First-principles data

β-Ge3N4 [P63/m], (0001) slab, 7.7 Å film by DFT-r2SCAN → electron affinity (EA) 5.0 eV
Zn6SSe5 [Cm], (010) surface, 6.0 Å film by PET-OMAD-S (machine-learned potential) → specific surface energy 0.4 J/m²
Hf3SnO8 [P3m1], neutral Sn on the Hf site (site 3 of 3), 36-atom cell by DFT (LDA) → average nearest-neighbor outward relaxation at the defect site -0.004 Å, largest displacement of a host atom 0.021 Å
Cs2O [R-3m] by DFT-r2SCAN (remark: doubtful: it includes the strain energy of another functional's geometry) → heat of formation -1.1 eV/atom; vs observed: formation enthalpy = -345.9 kJ/mol (298 K, thermochemical tables)
L12 Fe3Ge, (111) slab, 4.2 Å film by DFT-PBE → specific surface energy 1.6 J/m²
Ni2AsBi [P-6m2] by PET-OMat-S (machine-learned potential) → Hill-averaged shear modulus G_H 28.08 GPa, E_Hill 77.43 GPa, C11 145.7 GPa, C12 82.26 GPa, C13 92.39 GPa, C33 134.4 GPa
Sn3S4Se2, neutral Sn vacancy (next to 3 S and 3 Se) in a sheet, 27-atom cell by HSE06@PBE (remark: doubtful) → electron affinity (EA) 4.5 eV
Al4PAs2Sb [R3m], (11-20) slab, 6.1 Å film by DFT-r2SCAN → electron affinity (EA) 5.1 eV
Si3CGe2 [P3m1], neutral Si vacancy (next to 4 Ge), 24-atom cell by DFT-PBEsol → average nearest-neighbor outward relaxation at the defect site -0.390 Å, largest displacement of a host atom 0.409 Å
wurtzite CdSe [P63mc], (11-20) surface, 10.8 Å film by HSE06@PBE → theoretical lowest direct bandgap 2.192 eV; vs observed: bulk CdSe (hexagonal, P63mc): band gap = 1.74 eV
HfO2, (100)-oriented film, about 12 Å thick, with Se for the outermost O by DFT-PBEsol → electron affinity (EA) 5.0 eV
Hf2ZrS6 [C2/m], sheet, 1 layer by PBE+D3(BJ) (remark: doubtful) → m_e* 0.44 m_e